First-principles data

## chalcopyrite CuGaTe2
ensemble Monte Carlo (on r²SCAN's valleys corrected by HSE06) results
drift velocity of electrons in an electric field of 20 kV/cm: 0.523 10⁷ cm/s

## Sc8OsPt2 (space group C2/m)
Ziman's formula (on r²SCAN's electron-phonon coupling, with PBEsol's spin-orbit correction) results
relative temperature coefficient of the electron-phonon resistivity, d(ln ρ)/dT, at room temperature: 0.358 % per K

## LiBiSnTe3 (space group P3m1), (0001) surface
r²SCAN+rVV10 results
surface energy per unit area: 0.35 J/m²

## stannite-type Cu2HgGeS4
DFT-HSE06 results
average volume per atom: 20.2 Å^3/atom
measured: volume = 19.84 Å³/atom (diffraction)

## ordered Mg0.5Hg0.5Te (space group R3m), temperature: 300
Boltzmann equation in PET-MAD, on a structure that the potential relaxed and DFT didn't results
proportion of lattice thermal conductivity due to interband phonon tunnelling at room temperature (Boltzmann transport, machine-learned interatomic potential): 3.00 %
fractional four-phonon scattering rate Γ4/Γ_tot of heat-carrying phonons at room temperature from the Boltzmann transport equation (BTE) using an ML interatomic potential: 34.0 %
phonon mean free path at 50% cumulative lattice thermal conductivity at room temperature (BTE, machine-learning potential): 40.2 nm
phonon thermal conductivity along a at room temperature from the BTE with MLIP force constants: 2.35 W/m-K
phononic thermal conductivity κph parallel to the crystallographic b axis at room temperature from the BTE with a machine learning potential (MLP): 2.35 W/m-K
MLIP-based BTE lattice thermal conductivity along c at room temperature: 1.97 W/m-K

## BaP8 (space group P-1)
DFT-r2SCAN results
r2SCAN-BTE κl ∥ a at room temperature: 3.01 W/m-K
component of the lattice thermal conductivity tensor along b at room temperature (DFT-r2SCAN, BTE): 3.22 W/m-K
κL,c(300 K) from DFT (r2SCAN) + phonon BTE: 3.72 W/m-K
Λ at κ_cum/κL = 0.5 (r2SCAN phonon BTE, 300 K): 68.3 nm
isotopically pure average lattice thermal conductivity at room temperature (r2SCAN, BTE): 3.43 W/m-K
Γ_4ph/Γ_total of heat-carrying phonons at room temperature (r2SCAN, BTE): 5.7 %

## Nb4Cr2Si5 (space group Ibam), (010) surface
DFT-r2SCAN results
electron work function: 4.24 eV

## Pd3Sn2As (space group Cmc21), gap: HSE06, wavelength: 365, period: 100, width: 30, height: 150
an index that was given by hand results
remark: with an index that was given by hand
polarization extinction ratio (PER) of the wire grid at 365 nm: 26.5 dB
transmission of the wire grid at 365 nm: 66 %
365 nm refractive index (RI) of the film: 2.77
k_film(365 nm): 2.00

## Co2Ru (space group Fd-3m)
Meep, on r²SCAN results
photomask dense-line image contrast: 93.1 %
mask-induced best-focus difference between two pitches: 15.0 nm

## forsterite (Mg2SiO4) (space group Pnma), (010) surface
DFT-r2SCAN results
surface energy per unit area: 1.20 J/m²

## CdSb4Te7 (space group P-3m1)
r²SCAN+D4 with independent particles and HSE06's gap, where absorption reaches 1 per μm results
threshold energy hν for an absorption coefficient of 1 per micron: 0.73 eV

## PdSe (space group P42/m)
DFT-r2SCAN results
light transmittance τv of a layer of thickness 10 nm under daylight illumination: 26 %
plasmonic quality factor −ε1/ε2 at 633 nm: 0.00
reflectance (633 nm): 49 %
variation of reflectance R with polarisation at 633 nm: 0 points
imaginary part of the interband dielectric function averaged over 800–2500 nm: 14.9
mean absorption cross section per unit volume of a small sphere in water at wavelengths from 700 to 1350 nm: 3.3 μm² per μm³

## LaYAl4 (space group F-43m)
DFT-r2SCAN results
K0: 75 GPa

## MgSiAsP (space group Cc)
DFT-r2SCAN results
formation enthalpy: -0.47 eV atom⁻¹

## Sc3GaO6 (space group R-3)
r²SCAN, of the electrons alone, at long wavelengths results
double refraction: 0.015
refractive index n: 2.044

## InGa2Sb3 (space group Cc)
HSE06+D3 results
formation enthalpy: -0.16 eV atom⁻¹